{"formula": "MgCdAsCl", "sg": "P3m1", "case": "(11-20) surface, 6.6 Å film", "xc": "GGA-PBEsol", "ionization energy [eV]": 5.07}
{"formula": "Al2NiRu", "sg": "Fm-3m", "xc": "r2SCAN+rVV10", "DOS within ~0.4 eV of E_F [states/eV per atom]": 0.334}
{"formula": "6H-carborundum", "sg": "P6_3mc", "case": "neutral interstitial Cu (Cu_i), Si-rich case, periodic cell with 48 atoms", "xc": "PET-OMat-S+D3(BJ) (machine-learned potential)", "ΔE_f [eV]": 4.87}
{"formula": "HfNi2Si2", "sg": "I4/mmm", "xc": "GGA-PBE", "remark": "doubtful: it includes the strain energy of another functional's geometry", "E_form [eV per atom]": -0.74}
{"formula": "NbTaNa2O6", "sg": "R3", "xc": "GGA-PBE", "m_e* [m_0]": 0.73}
{"formula": "NiFeMn", "sg": "P3m1", "xc": "GGA-PBEsol", "DOS within ~0.2 eV of E_F [states/eV per atom]": 1.277, "mean magnitude of the group velocity on the Fermi surface [10⁵ m/s]": 2.806, "Voigt–Reuss–Hill shear modulus [GPa]": 146.4, "Hill-averaged Young's modulus [GPa]": 374.3, "c11 [GPa]": 534.7, "c12 [GPa]": 196.4, "lab value": "NiFeMn (alloy, Fm-3m): shear modulus 76.1 GPa (293 K)"}
{"formula": "TiZrSr2O6", "sg": "I4/m", "case": "(1 0 0) face, 5.6 Å thick", "xc": "GGA-PBEsol", "E_vac − E_CBM [eV]": 1.80}
{"formula": "Al2CuAu", "sg": "P2_1/m", "case": "(1 0 0) face, 18.6 Å thick", "xc": "PET-MAD-S 1.6 (machine-learned potential)", "surface energy σ [J m⁻²]": 1.25}
{"formula": "α-chromic oxide", "xc": "HSEsol", "computed largest E_g near the Fermi energy [eV]": 4.351, "computed HOMO-LUMO energy gap ΔE_HL [eV]": 4.351, "maximum spin magnetic moment on a single atom [μ_B]": 2.363, "lab value": "band gap 3.3 eV (crystalline), ordered moment 2.76 μB (for Cr, extrapolated to 0 K)"}
{"formula": "NbTiSi2", "sg": "Immm", "xc": "SevenNet-l3i5 (machine-learned potential)", "remark": "without LO-TO splitting", "highest Γ-point phonon frequency [cm-1]": 335}
{"formula": "SnHfTe4", "sg": "P2/m", "xc": "r2SCAN+D3(BJ)", "DOS within ~0.4 eV of E_F [states/eV per atom]": 0.376}
{"formula": "θ-Al2Cu", "sg": "I4/mcm", "case": "Pd substituting for Cu, 1 in 8", "xc": "GGA-PBEsol", "energy of substitution [eV]": -1.17}
{"formula": "MoWO4Br4", "sg": "Pm", "case": "isolated sheet, 1L", "xc": "rev-vdW-DF2", "energy of cleavage [J m⁻²]": 0.11}
{"formula": "AlGa2As3", "sg": "P3m1", "case": "Se dopant on an As site (Se_As) (next to 3 Al and 1 Ga), sublattice concentration 1/12", "xc": "GGA-PBEsol", "cell length a [Å]": 4.047, "c-axis length [Å]": 9.842, "⟨d⟩ from the doped site to its 4 NNs [Å]": 2.563, "volume change per atom [%]": 1.127}
{"formula": "GaLiSSe", "sg": "P3m1", "xc": "GW (G0W0@PBE)", "computed band gap [eV]": 1.67}
{"formula": "NbTaC2", "sg": "P-6m2", "case": "W dopant on a Nb site (W_Nb), sublattice concentration 1/9", "xc": "r2SCAN+SOC", "remark": "doubtful: it includes the strain energy of another functional's geometry", "energy of substitution [eV]": 0.25}